formula & symmetry & case & measured & functional & remark & result \\
\hline
Ba4CaSc3Sb4 & I-42m, #121 & - & - & vdW-DF3-opt1 & - & energy of formation -0.8 eV/atom \\
NiPdSi4 & P4/mmm & - & - & HSEsol & doubtful: it includes the strain energy of another functional's geometry & energy of mixing from NiSi2 and PdSi2 in the Fm-3m structure 16.25 meV/atom \\
Ga3AlAs2Sb2 & R3m, #160 & -2% uniaxial strain along [1-100] & - & MACE-MPA-0 (machine-learned potential) & - & energy relative to the unstrained cell 2.291 meV/atom; uniaxial stress, positive in tension -1.369 GPa \\
LaNiGe3 & I4mm & - & - & DFT (PBEsol) & - & volume 18 Å³/atom \\
CsAgI2 & P4/nmm, #129 & - & - & r2SCAN+D4 & - & mean electron mass 0.41 m_e \\
TiAlTa2C4 & P2/m & - & - & r2SCAN meta-GGA & - & volume 11 Å³/atom \\
CaCu4As2 & R-3m, #166 & - & - & MACE-MPA-0 (machine-learned potential) & - & energy of formation -0.3 eV/atom \\
tetragonal lead(II) titanate & P4mm, #99 & - & volume = 12.68 Å³/atom (298 K, diffraction) & PET-MAD-S 1.6+D3(BJ) (machine-learned potential) & doubtful: it relaxed to a cell whose proportions differ from the given one's by over 8% & volume 13 Å³/atom \\
HfTaIn4 & P4/mmm, #123 & - & - & HSE06 hybrid DFT & without LO-TO splitting & top optical phonon 166 cm-1 \\
magnesium orthogermanate & I-42d, #122 & - & - & r2SCAN+D3(BJ)-ATM & doubtful & hole mass (harmonic mean over directions) 3.227 m_e \\
TaTiN & P-3m1 & - & - & r2SCAN meta-GGA & - & density 10.49 g/cm³; mean distance to the nearest neighbour 2.139 Å; lattice constant a 3.032 Å; lattice constant c 9.655 Å; mean distance from the Ti site to its 3 nearest neighbours 2.109 Å \\
YLu5Al2O2 & I4/mmm, #139 & - & - & DFT (PBEsol) & - & longitudinal speed of sound in a polycrystal 4.327 km/s; transverse speed of sound in a polycrystal 2.478 km/s; elastic Debye temperature 306.9 K \\